Calculated properties

| compound | symmetry | case | functional | mean atomic volume [Å³ per atom] | measured |
|---|---|---|---|---|---|
| intermetallic HfNb2Mo3 | Cmmm | - | r²SCAN | 17.2 | - |
| Au1 Br1 O2 Sr2 | R-3m | - | MACE-MPA-0 (machine-learned potential) | 23.7 | - |
| wulfenite (lead molybdate) | - | at 6 GPa | r²SCAN | 14.0 | PbMoO4 (I41/a) at ambient pressure: volume = 14.88 Å³/atom (diffraction) |
| Ba3Al2Zn | P4/mmm | - | PET-OMAD-S (machine-learned potential) | 33.1 | - |
| Ca1 Cl2 I2 Rb2 | I4/mmm | at 6 GPa | r²SCAN+D4 | 30.9 | - |
| cubic CaGeO3 perovskite | Pm-3m | - | MACE-MPA-0 (machine-learned potential) | 10.9 | CaGeO3 (Pnma): volume = 10.32 Å³/atom (diffraction) |
| lutetium hexaboride | Pm-3m | - | HSE06 | 9.6 | - |
| SiSn | Pnnm | - | PBEsol | 26.7 | - |